Calculations on MnNa2NiO3 (P2_12_12_1) with PBE+U yield a maximum local spin moment of 4.500 μ_B.
Calculations on MoS4Sn (P-6m2) with PBE+D3(BJ) yield a lowest zone-center optical phonon frequency (negative if imaginary) of 36.88 cm^-1.
With MEAM (force field), we obtain for Mn2Fe3 (Fmmm) (-1.2% biaxial strain in the (001) plane) a V/N of 12 Å³ per atom.
With PBE, we obtain for B4FeNi3 (Pm) a near-Fermi-level density of states (DOS, window half-width ≈ 0.2 eV) of 0.396 states/eV per atom, a spin polarization near the Fermi level of -11.96 % and a maximum local spin moment of 1.089 μ_B.
With PBEsol, we obtain for GeN2OSi (Cc) a V/N of 13 Å³ per atom.
With LDA+U, we obtain for AuKO8Re2 (I-4) an electron effective mass m* of 0.64 mₑ.
With PET-OMat-S (machine-learned potential), we obtain for elpasolite (dipotassium sodium hexafluoroaluminate) (+2% equibiaxial strain in (110)) an E(ε) − E(0) of 2.944 meV atom⁻¹ and a mean in-plane normal stress in the tension-positive convention of 1.603 GPa.
With PBE, we obtain for NbO6Sr2Ti (P4/mmm) (ε_biax = -3% in the (001) plane, all other strains zero) (remark: doubtful: the k-mesh, or the interpolation on it, may be too coarse) a near-Fermi-level density of states (DOS, window half-width ≈ 0.2 eV) of 0.185 states/eV per atom.
Calculations on BaSrTiZrO6 (Pmmm) (on the lattice of BaSrHfZrO6) with PBEsol yield a calculated smallest direct gap of 2.250 eV.
With PBEsol, we obtain for HfN3Zr2 (Immm) a V/N of 12 Å³ per atom.
With LAK, we obtain for Al2As2BSb (Cm) (remark: doubtful) a hole effective mass (harmonic mean over directions) of 0.207 mₑ.
Calculations on yttrium disilicide (YSi2) (P6/mmm) with PBEsol yield a V/N of 19 Å³ per atom. When it is measured, the volume is 17.71 Å³/atom (diffraction).
With r2SCAN, we obtain for NiO3Zn2 (P-3m1) a V/N of 9 Å³ per atom.
With PET-MAD-S 1.6 (machine-learned potential), we obtain for InGaBi2 (R3m) (-1.6% biaxial strain in the (0001) plane) a V/N of 34 Å³ per atom.
Calculations on C4Si3Ti (P3m1) with r2SCAN yield a V/N of 11 Å³ per atom.
With r2SCAN, we obtain for hexagonal tungsten carbide a near-Fermi-level density of states (DOS, window half-width ≈ 0.2 eV) of 0.133 states/eV per atom.
Calculations on TiCo2Bi (Fm-3m) with r2SCAN yield a lowest zone-center optical phonon frequency (negative if imaginary) of -96.50 cm^-1.
With PBEsol+D3, we obtain for a freestanding sheet of CaCl6Mg2 a CBM depth below vacuum of 2.9 eV.
Calculations on rutile SnO2 (P42/mnm) (+1.5% shear strain between [100] and [001]) with GW (G0W0 from PBE) yield a calculated smallest direct gap of 1.733 eV. When SnO2 (P42/mnm) is measured, the band gap is 3.5 eV (n-type electrode).
Calculations on magnesium silicon phosphide (MgSiP2) (R-3m) with MACE-MPA-0 (machine-learned potential) yield a formation energy per atom of -0.2 eV/atom.
With BLYP, we obtain for IMnPZn (Cm) (ε_biax = +2.25% in the (010) plane, all other strains zero) a near-Fermi-level density of states (DOS, window half-width ≈ 0.4 eV) of 0.192 states/eV per atom and a maximum local spin moment of 4.292 μ_B.
Calculations on Sc2Se2Te (R3m) with MACE-MPA-0+D3(BJ) (machine-learned potential) yield a V/N of 24 Å³ per atom.
Calculations on Cd4S3Te (Cm) with PET-MAD-S 1.6 (machine-learned potential) yield a formation energy per atom of -0.7 eV/atom.
Calculations on Li2O3V (Cc) with PET-OMat-S (machine-learned potential) yield a V/N of 9 Å³ per atom.